Q: What does r²SCAN+rVV10 give for Cs2TlIF2 [P4/mmm, #123]?
A: The heat of formation is -2.2 eV per atom.

Q: What does r2SCAN give for intermetallic ScAu [P21/m, #11]?
A: The heat of formation is -0.9 eV per atom.
When ScAu (Pm-3m) is measured, the formation enthalpy is -152 kJ/mol.

Q: What does r²SCAN+U give for CsTiP2O7 [P21/c]?
A: The heat of formation is -2.8 eV per atom.

Q: What does r2SCAN give for Ag12GaSn3 [P4/mmm]?
A: The heat of formation is 0.0 eV per atom.

Task: estimate the r²SCAN+rVV10 result for Al2SiTe6 [C2/c].
Answer: heat of formation -0.2 eV per atom

Task: estimate the r2SCAN result for cesium cadmium fluoride (Cs4CdF6) [R-3c, #167].
Answer: heat of formation -2.8 eV per atom

Task: estimate the r2SCAN result for manganese arsenide (Mn2As3) [R-3c, #167].
Answer: heat of formation -0.2 eV per atom

Q: What does r²SCAN+rVV10 give for Ba6As2NBr3 [C2/m, #12]?
A: The heat of formation is -1.7 eV per atom.

Q: What does r2SCAN give for intermetallic Sr2Ca3Pt4 [P21/c, #14]?
A: The heat of formation is -0.9 eV per atom.

Task: estimate the r²SCAN+rVV10 result for Sb2Se2BrCl [P3m1].
Answer: heat of formation -0.5 eV per atom

Q: What does r2SCAN give for intermetallic Ca2AuZn6 [P-3m1, #164]?
A: The heat of formation is -0.3 eV per atom.

Task: estimate the r2SCAN result for lanthanum copper aluminum germanide (LaCu2AlGe) [P4/nmm, #129].
Answer: heat of formation -0.6 eV per atom

Q: What does r²SCAN+U+rVV10 give for MnGeO2Br [P21/m, #11]?
A: The heat of formation is -1.4 eV per atom.

Task: estimate the r2SCAN result for intermetallic TaMnNi4 [F-43m, #216].
Answer: heat of formation -0.3 eV per atom

Task: estimate the r2SCAN result for intermetallic Ti2CuZn3 [Pmm2, #25].
Answer: heat of formation -0.2 eV per atom

Q: What does r2SCAN give for Li2MoO3(TeO3) [P21/c, #14]?
A: The heat of formation is -1.9 eV per atom.